| compound | symmetry | case | theory | remark | atomic volume [Å^3/atom] | expt. |
|---|---|---|---|---|---|---|
| W2Rh4CuNi | P4/mmm | 1/1 superlattice | PBEsol | - | 13 | - |
| Rh2SnSiS2 | P-1 | 4 + 4 superlattice | MACE-MPA-0 (machine-learned potential) | - | 18 | - |
| Rb2Zn2AsP | P-6m2 | 1/1 superlattice | rMS-RPBEl | - | 29 | - |
| MoW | P4/nmm | 2/2 superlattice | OFR2 | - | 16 | - |
| LuScSe2 | P-3m1 | 4/4 superlattice | PBEsol | - | 21 | - |
| NbNi | P4/mmm | - | SevenNet-l3i5 (machine-learned potential) | doubtful: it relaxed to a cell whose proportions differ from the given one's by over 8% | 15 | - |
| Ta2AsP | Cm | - | AM05 | - | 16 | - |
| MgAg2SnTe4 | P-42m | - | r2SCAN | - | 34 | - |
| TiN | P-62m | - | PBEsol | - | 10 | TiN (Fm-3m): volume = 9.51 Å³/atom (diffraction) |
| HoOH | F-43m | - | PBEsol | - | 12 | - |
| ZrSnSe2S2 | P-4 | 2 + 2 superlattice | PET-OMat-S (machine-learned potential) | - | 33 | - |
| NaAgCdSe2 | P3m1 | - | PET-OMAD-S (machine-learned potential) | - | 23 | - |
| ZnCdSe2 | R3m | 1/1 superlattice | HSE06 | - | 26 | - |
| NaAgCdSeS | P3m1 | 2/2 superlattice | HSE06 | - | 23 | - |
| Ta | Im-3m | - | PET-MAD-S 1.6 (machine-learned potential) | - | 18 | volume = 18.06 Å³/atom (diffraction) |
| Mg2Zn2Cd2S4TeSe | Cm | 1/1 superlattice | PBEsol | - | 24 | - |